* cubic ThO2 (space group #225), +1% (001) biaxial strain: SevenNet-l3i5 (machine-learned potential) V/N 15.0 Å³ per atom [observed: unstrained ThO2 (Fm-3m): volume 14.63 Å³/atom (diffraction)]
* Y3AlO6 (space group Cm), +2.4% biaxial strain in the (001) plane: PET-OMAD-S (machine-learned potential) V/N 14.3 Å³ per atom
* rhombohedral ordered Sn0.75Si0.25 (space group #160): GGA-PBE V/N 32.3 Å³ per atom
* cubic Cd3Au (space group #221), +1.6% (001) biaxial strain: MACE-MPA-0 (machine-learned potential) V/N 20.6 Å³ per atom [observed: unstrained Cd3Au (P63cm): volume 20.38 Å³/atom (diffraction)]
* HfTi3Si2Ge2 (space group Pm): GGA-PBEsol V/N 15.6 Å³ per atom
* trigonal PbCdSeTe (space group #156): GGA-PBEsol V/N 36.4 Å³ per atom
* TaSiC2 (space group P63mc), at 3 GPa: r2SCAN meta-GGA V/N 12.1 Å³ per atom
* tetragonal NbTiN2 (space group #123), uniaxial strain ε = -0.8% along [001]: GGA-PBE V/N 10.3 Å³ per atom
* tetragonal Hf4CN2 (space group #119), uniaxial strain ε = -0.75% along [110]: r2SCAN meta-GGA V/N 13.5 Å³ per atom
* orthorhombic PtCo3Cu2 (space group #65): SevenNet-0 (machine-learned potential) V/N 12.4 Å³ per atom
* tetragonal ordered Mg0.5Zn0.5O (space group #115), +1% (001) biaxial strain: PET-MAD-S 1.6 (machine-learned potential) V/N 11.9 Å³ per atom
* orthorhombic Zn6S3SeTe2 (space group #25): DFT-LDA V/N 21.9 Å³ per atom
* tetragonal ordered W0.5Mo0.5O3 (space group #99), 3 GPa: GGA-PBE V/N 14.0 Å³ per atom
* dhcp Fe (space group #194): PW91 (remark: doubtful) V/N 10.2 Å³ per atom [observed: Fe (Im-3m): volume 11.76 Å³/atom (298 K, diffraction)]
* monoclinic Ag (space group #12): EAM (force field) V/N 17.1 Å³ per atom [observed: Ag (Fm-3m): volume 16.87 Å³/atom (diffraction)]
* cementite-type Pd3P, uniaxial strain ε = -1.6% along [010]: GGA-PBEsol V/N 14.2 Å³ per atom [observed: unstrained Pd3P (Pnma): volume 14.35 Å³/atom (diffraction)]
* rhombohedral ordered InP0.5As0.5 (space group #160), uniaxial strain ε = +1% along [11-20]: MACE-MPA-0 (machine-learned potential) V/N 28.2 Å³ per atom
* CdZnO2 (space group P3m1), -1.5% biaxial strain in the (0001) plane: GGA-PBEsol V/N 13.7 Å³ per atom
* orthorhombic Nb3W2 (space group #69), +2% (001) biaxial strain: MACE-MPA-0 (machine-learned potential) V/N 17.6 Å³ per atom
* orthorhombic FeAgO2 (space group #63), uniaxial strain ε = +3% along [100]: GGA-PBE V/N 12.9 Å³ per atom [observed: unstrained FeAgO2 (R-3m): volume 12.39 Å³/atom (diffraction)]
* monoclinic NiPd2PtSi4 (space group #6), +1% (010) biaxial strain: GGA-PBEsol V/N 14.1 Å³ per atom
* orthorhombic GeBi2SeTe3 (space group #44): r²SCAN+SOC V/N 34.1 Å³ per atom
* monoclinic ZrHfS2Se2 (space group #8): PET-MAD-S 1.6+D3(BJ) (machine-learned potential) V/N 23.9 Å³ per atom
* tetragonal Ni6FeMn (space group #123), -2% (001) biaxial strain: MEAM (force field) V/N 11.1 Å³ per atom